Computed values

Ba5Co5O14 (P-3m1) by r2SCAN → cell parameter a 5.645 angstrom, unit cell dimension c 11.86 angstrom; vs observed: a = 5.645, c = 11.922 Å (X-ray and neutron diffraction)
monoclinic In2Al2AsSb3 (Cm), Te substituting for As (next to 3 Al and 1 In), site fraction 1/6 by PET-OMat-S (machine-learned potential) → substitutional energy 0.0 eV
3R-GaSe, vanadium substituting for Ga (site 2 of 2), 25% V-doped by r2SCAN+rVV10 (remark: doubtful: the moment doesn't fit the electron count, so bands are partly filled on this k-mesh) → cell spin magnetic moment 2.49 μ_B, largest single-site spin moment (m_max) 2.211 μ_B
trigonal Hf3Rh2In3 (P31m) by AM05 → D(E) averaged from about 0.4 eV below to about 0.4 eV above E_F 0.469 states/eV per atom